Calculated properties

Calculations on orthorhombic PbCrO₄ (space group Cmmm) ((001) biaxial strain, ε = +1%) with GGA-PBEsol yield a density of states within about 0.2 eV of the Fermi level of 0.387 states/eV per atom, a spin polarisation near the Fermi level of 95.20 %, a largest spin moment on one atom of 1.995 μB, an energy relative to the unstrained cell of 1.420 meV/atom and a mean in-plane stress, positive in tension of 2.418 GPa.
Calculations on La2Au3Sb (space group Pmm2) (+1% biaxial strain in the (001) plane) with GGA-PBEsol yield a density of states within about 0.2 eV of the Fermi level of 0.543 states/eV per atom.
With LDA, we obtain for trigonal ReSTe (space group P3̄m1) (in the unit cell of WSTe) a density of states within about 0.2 eV of the Fermi level of 0.679 states/eV per atom.
Calculations on monoclinic Ni₂PdIrSi₄ (space group Pm) ((010)-plane biaxial strain: +2%, cell clamped out of plane) with SCAN yield a density of states within about 0.2 eV of the Fermi level of 0.271 states/eV per atom.
With LDA, we obtain for niobium (Nb) a density of states within about 0.2 eV of the Fermi level of 1.534 states/eV per atom and a mean Fermi velocity of 5.536 10⁵ m/s.
Calculations on CsMn2P2 (space group I4/mmm) with LDA (remark: doubtful: the run may have ended in a false, metastable or unconverged electronic or spin state) yield a density of states within about 0.2 eV of the Fermi level of 0.806 states/eV per atom, a spin polarisation near the Fermi level of -63.65 % and a largest spin moment on one atom of 1.576 μB. When it is measured, the ordered moment is 2.94 μB (for Mn, 3.5 K, neutron powder diffraction).
Calculations on Co4HfZrSi4 (space group C2/m) (-1.6% biaxial strain in the (001) plane) with PBE+rVV10L yield a density of states within about 0.2 eV of the Fermi level of 0.521 states/eV per atom.
Calculations on monoclinic Sn₂VS₂Se₄ (space group Cm) with PBE+D3(BJ) yield a density of states within about 0.2 eV of the Fermi level of 0.495 states/eV per atom, a spin polarisation near the Fermi level of 60.37 % and a largest spin moment on one atom of 1.171 μB.
Calculations on rock-salt InP (space group Fm-3m) with GGA-PBE yield a density of states within about 0.2 eV of the Fermi level of 0.555 states/eV per atom and a mean Fermi velocity of 7.092 10⁵ m/s.
Calculations on trigonal Cu₂Co (space group P3̄m1) (in the unit cell of PtCu₂) with LDA (VWN) yield a density of states within about 0.2 eV of the Fermi level of 1.022 states/eV per atom, a mean Fermi velocity of 3.248 10⁵ m/s, a spin polarisation near the Fermi level of -65.55 % and a largest spin moment on one atom of 1.730 μB.
With GGA-PBEsol, we obtain for TaO (space group Pm-3m) a density of states within about 0.2 eV of the Fermi level of 0.297 states/eV per atom, a shear modulus (Hill average) of 181.4 GPa, a Young's modulus (Hill average) of 448.7 GPa, an elastic constant C11 of 621.5 GPa, an elastic constant C12 of 115.4 GPa and an elastic constant C44 of 144.8 GPa.
With GGA-PBEsol, we obtain for trigonal CuCoFe (space group P3m1) (remark: doubtful) a density of states within about 0.2 eV of the Fermi level of 1.057 states/eV per atom, a spin polarisation near the Fermi level of -36.97 % and a largest spin moment on one atom of 2.019 μB.
With SCAN, we obtain for L12 Ir₃Ta (space group Pm3̄m) ((001) biaxial strain, ε = +1.5%) a density of states within about 0.2 eV of the Fermi level of 0.314 states/eV per atom, a mean Fermi velocity of 6.677 10⁵ m/s, an energy relative to the unstrained cell of 13.35 meV/atom and a mean in-plane stress, positive in tension of 9.767 GPa.
With GGA-PBEsol, we obtain for hexagonal Co₃Ti₃Ge₂Si (space group P6̄) a density of states within about 0.2 eV of the Fermi level of 0.777 states/eV per atom.
With GGA-PBE, we obtain for A15 Ti₃Sb (uniaxially strained by -2.4% along [001], zero transverse strain) a density of states within about 0.2 eV of the Fermi level of 1.657 states/eV per atom, an energy relative to the unstrained cell of 7.090 meV/atom and a uniaxial stress, positive in tension of -5.186 GPa.
With GGA-PBE, we obtain for trigonal AlGaNSb (space group P3m1) (remark: doubtful) a density of states within about 0.2 eV of the Fermi level of 0.295 states/eV per atom and a mean Fermi velocity of 7.678 10⁵ m/s.
With LDA, we obtain for tetragonal ordered Sn₀.₅Ge₀.₅ (space group I4̄m2) a density of states within about 0.2 eV of the Fermi level of 0.421 states/eV per atom and a mean Fermi velocity of 12.77 10⁵ m/s.
Calculations on orthorhombic stannane (SnH₄) (space group Cmcm) with LDA yield a density of states within about 0.2 eV of the Fermi level of 0.135 states/eV per atom.
With GGA-PBEsol, we obtain for Fe3PdN (space group Pm-3m) (on the lattice of Fe3NiN) a density of states within about 0.2 eV of the Fermi level of 0.942 states/eV per atom, a spin polarisation near the Fermi level of -39.74 % and a largest spin moment on one atom of 2.164 μB.
Calculations on AgGa2 (space group R-3m) with GGA-PBE yield a density of states within about 0.2 eV of the Fermi level of 0.335 states/eV per atom, a mean Fermi velocity of 11.10 10⁵ m/s, a Drude plasma energy (mean over directions) of 8.720 eV, a Drude plasma energy (in the basal plane) of 9.047 eV, a Drude plasma energy (along c) of 8.024 eV and a resistivity times mean free path, ρλ (mean over directions) of 8.367 10⁻¹⁶ Ω m².
With GGA-PBEsol, we obtain for Cu3Au-type CdPt₃ (in the unit cell of Pt₃Zn) a density of states within about 0.2 eV of the Fermi level of 0.872 states/eV per atom.
Calculations on rhombohedral ordered Ag₂S₀.₅Te₀.₅ (space group R3̄m) with r²SCAN yield a density of states within about 0.2 eV of the Fermi level of 0.082 states/eV per atom.
With r²SCAN, we obtain for tetragonal V₂Se₅ (space group I4/mmm) (2 GPa) a density of states within about 0.2 eV of the Fermi level of 0.670 states/eV per atom.
Calculations on trigonal AlCuAg₂ (space group P3m1) (uniaxial strain ∥ [112̄0]: -0.8%) with PBE+D3 yield a density of states within about 0.2 eV of the Fermi level of 0.199 states/eV per atom.
With GGA-PBE, we obtain for orthorhombic MoHf₃N₂ (space group Amm2) (uniaxial strain ∥ [001]: +1.2%) a density of states within about 0.2 eV of the Fermi level of 0.506 states/eV per atom, an energy relative to the unstrained cell of 2.061 meV/atom and a uniaxial stress, positive in tension of 4.004 GPa.
With LDA, we obtain for trigonal ordered TiS₁.₅Te₀.₅ (space group P3m1) ((0001) biaxial strain, ε = +1%) a density of states within about 0.2 eV of the Fermi level of 0.660 states/eV per atom.
With LDA, we obtain for hexagonal niobium phosphide (NbP) (space group P6₃/mmc) a density of states within about 0.2 eV of the Fermi level of 0.411 states/eV per atom and a mean Fermi velocity of 3.567 10⁵ m/s.
Calculations on hexagonal MoNbTe₄ (space group P6̄m2) with SCAN yield a density of states within about 0.2 eV of the Fermi level of 0.527 states/eV per atom.
With MS2, we obtain for η-diiron carbide (FM ordering) a density of states within about 0.2 eV of the Fermi level of 0.642 states/eV per atom, a spin polarisation near the Fermi level of -55.23 % and a largest spin moment on one atom of 1.808 μB.
With GGA-PBEsol, we obtain for hexagonal MoNbN₂ (space group P6̄m2) (2.5 GPa) a density of states within about 0.2 eV of the Fermi level of 0.385 states/eV per atom.
Calculations on PbMnS3 (space group P63mc) with LDA (remark: doubtful) yield a density of states within about 0.2 eV of the Fermi level of 0.235 states/eV per atom and a spin polarisation near the Fermi level of -3.14 %.
With rev-vdW-DF2, we obtain for rhombohedral GeBiSbTe₄ (space group R3m) ((0001) biaxial strain, ε = +1.6%) (remark: doubtful) a density of states within about 0.2 eV of the Fermi level of 0.202 states/eV per atom.